DFT results

We ran DFT-PBEsol on AgGa3As2Se2 [P-4m2] and found that its volume is 23.6 Å³/atom.

When NaNbO2 [R3m] is calculated with DFT-PBEsol, the volume is 10.9 Å³/atom. Measurements on NaNbO2 (P63/mmc) find a volume of 11.01 Å³/atom (diffraction).

We ran r²SCAN+D3(BJ)-ATM on NaBC [P63/mmc] ((0001) biaxial strain, ε = +1.5%) and found that its volume is 9.6 Å³/atom.

When CdI2-type SiS2 (under an applied pressure of 4.5 GPa) is calculated with rev-vdW-DF2, the volume is 16.6 Å³/atom. When SiS2 (I-42d) at ambient pressure is measured, the volume is 21.34 Å³/atom (diffraction).

When Ti4PtAg [P4/mmm] is calculated with hybrid DFT (HSE06), the volume is 16.6 Å³/atom.

When Nb3TiCN2 [Imm2] is calculated with hybrid DFT (HSE06), the volume is 11.7 Å³/atom.

When NaCaLuH6 [P-6] is calculated with hybrid DFT (HSE06), the volume is 10.9 Å³/atom.

We ran DFT-PBEsol on TiNb2Au9 [P-3m1] and found that its volume is 17.3 Å³/atom.

We ran DFT-PBEsol on CaAg2Zn2 [I4/mmm] and found that its volume is 19.4 Å³/atom.

We ran DFT-PBEsol on YAu4CuGa2 [P4/mmm] and found that its volume is 17.3 Å³/atom.

When Ga5PAsSb3 [R3m] is calculated with r²SCAN+rVV10, the volume is 25.5 Å³/atom.

We ran MACE-MPA-0 (machine-learned potential) on ZrGeO4 [Cmmm] ((001) biaxial strain, ε = -3%) and found that its volume is 11.1 Å³/atom. In experiments on unstrained ZrGeO4 (I41/a), the volume is 10.41 Å³/atom (diffraction).